[PBEsol] MnPt₂Ni₉ (space group P2/m), V_Ni[0] defect (site 1 of 4), cell size N_atoms = 24: average DOS within approximately ±0.4 eV of the Fermi level = 1.356 states/eV per atom, spin polarization near the Fermi level = -35.16 %, total magnetic moment per cell = 18.41 μ_B, largest atomic spin magnetic moment = 3.209 μ_B
[MACE-MPA-0 (machine-learned potential)] Na₂TaNbO₆ (space group R3̄): V/N = 12.3 A^3/atom
[PBE+D3(BJ)] tetragonal LiH₂N, C_N defect, 25% C doping: total magnetic moment per cell = 1 μ_B, largest atomic spin magnetic moment = 0.669 μ_B
[PBEsol] ZrTaC2 (space group P4/mmm): bulk modulus K = 289 GPa
[MACE-MPA-0 (machine-learned potential)] MnP-type nickel germanide(001), d_slab = 11.5 Å: surface energy σ = 1.24 J m-2
[PET-OMat-S (machine-learned potential)] In₂GaAlSb₃As (space group Pmm2): longitudinal sound speed in the polycrystalline material = 3.860 km s⁻¹, aggregate shear-wave velocity VS = 2.164 km s⁻¹, elastic-constant Debye temperature TD = 227.0 K
[PBEsol] CdHg₂Te₃ (space group P3m1): calculated energy gap between occupied and unoccupied states = 0.000 eV
[r²SCAN] Fe3Sn (space group Fm-3m): average DOS within approximately ±0.4 eV of the Fermi level = 0.776 states/eV per atom, spin polarization near the Fermi level = -56.29 %, largest atomic spin magnetic moment = 2.779 μ_B; vs experiment: Fe3Sn (P63/mmc): ordered moment = 2.27 μB (single crystal, for Fe, 2 K, SQUID saturation magnetisation per Fe)
[WC] SrCuO2 (space group Cmcm): average DOS within approximately ±0.2 eV of the Fermi level = 0.174 states/eV per atom
[PBE] ordered Sc₀.₇₅In₀.₂₅N(112̄0) (space group R3̄m), d_slab = 8.1 Å: surface energy σ = 2.32 J m-2
[PBE] ordered Sn₀.₁₂₅Si₀.₈₇₅ (space group P4̄3m), In_Sn defect, 1 in every 4 substituted: unit-cell edge length a = 5.610 Å, mean distance between the dopant and its 4 nearest neighbours = 2.536 Å, change in cell volume per atom = -0.052 %
[HSE06] CuPt-ordered In₀.₅Ga₀.₅As(112̄0), d_slab = 6.2 Å: calculated energy band gap = 0.93 eV; vs experiment: In0.5Ga0.5As (alloy): band gap = 0.8 eV (polycrystal, 100 K, direct, n = 5e16 to 2.5e18 cm-3, photoconductivity)
[r²SCAN] SrHfCu₁₀ (space group P6/mmm), V_Cu[0] defect (site 3 of 3), cell size N_atoms = 36 (remark: doubtful): total magnetic moment per cell = 0.003 μ_B, largest atomic spin magnetic moment = 0.000 μ_B
[PBEsol] CdTiCl₆, two-dimensional crystal: ionization potential (IP) = 7.77 eV
[PBE] HgTe (space group F-43m), (110) surface, 4.7 Å film: surface energy σ = 0.08 J m-2
[LDA] Fe₂PtPd(110) (space group Pmmm), d_slab = 8.7 Å (remark: doubtful: it includes the strain energy of another functional's geometry): surface energy σ = 2.26 J m-2